First-principles data

[vdW-DF-C09] BaSe (barium monoselenide) (P63/mmc): volume = 35.0 Å³ per atom [expt.: BaSe (Fm-3m): volume = 35.94 Å³/atom (diffraction)]
[HSE] MgZrAuZn (F-43m): volume = 18.2 Å³ per atom
[GGA-PBEsol] ordered Ge0.75Sn0.25 (P3m1): volume = 25.6 Å³ per atom
[MACE-MPA-0 (machine-learned potential)] Rb2Li2PbO4 (C2/m): volume = 15.2 Å³ per atom
[GGA-PBEsol] K4NaAg3O4 (I-42m): volume = 16.7 Å³ per atom
[MACE-MPA-0 (machine-learned potential)] SnSi2Ge2O9 (C2): volume = 12.4 Å³ per atom
[MACE-MPA-0 (machine-learned potential)] BaGaSi (Pmmm): volume = 26.8 Å³ per atom
[SG4] YInCu2O4 (R-3m), (1,1) superlattice: volume = 14.4 Å³ per atom
[r²SCAN+rVV10] Pd4PtAg4 (I4/mmm): volume = 15.6 Å³ per atom
[HSE] K2Se (dipotassium selenide) (Fdd2): volume = 36.5 Å³ per atom [expt.: K2Se (Fm-3m): volume = 37.69 Å³/atom (diffraction)]
[r²SCAN+rVV10] Cu2SnO2 (C2/c): volume = 13.5 Å³ per atom
[LAK] RbLiSeO4 (F-43m): volume = 18.6 Å³ per atom
[HSE] CaZnOS (calcium zinc oxysulfide) (P63mc): volume = 17.5 Å³ per atom
[r²SCAN] Ti2HfCN2 (Imm2): volume = 10.5 Å³ per atom
[GGA-PBEsol] Ca3Se2Te (P-3m1): volume = 27.1 Å³ per atom
[r²SCAN] ordered AlP0.5As0.5 (R-3m): volume = 17.1 Å³ per atom
[DFT-LDA] La2Zn2PSbO2 (P4mm), +1.5% strain applied along the [100] axis: volume = 18.8 Å³ per atom
[r²SCAN+D3(BJ)] TiPt2Se5Te (Cm): volume = 23.2 Å³ per atom
[LDA+SOC] NaCl-type barium polonide: volume = 43.2 Å³ per atom
[GGA-PBEsol] GaAl3As3Sb (P3m1), under biaxial strain of -1.2% in the (0001) plane: volume = 23.9 Å³ per atom
[HSE] Ca2Cu4Se3S (Cm): volume = 19.3 Å³ per atom
[r²SCAN] HfZrIn (P4/nmm): volume = 23.1 Å³ per atom
[GGA-PBEsol] Mn4TlAl (Cmmm): volume = 12.8 Å³ per atom
[GGA-PBEsol] Ga4GeAs2Se (I-42m): volume = 23.1 Å³ per atom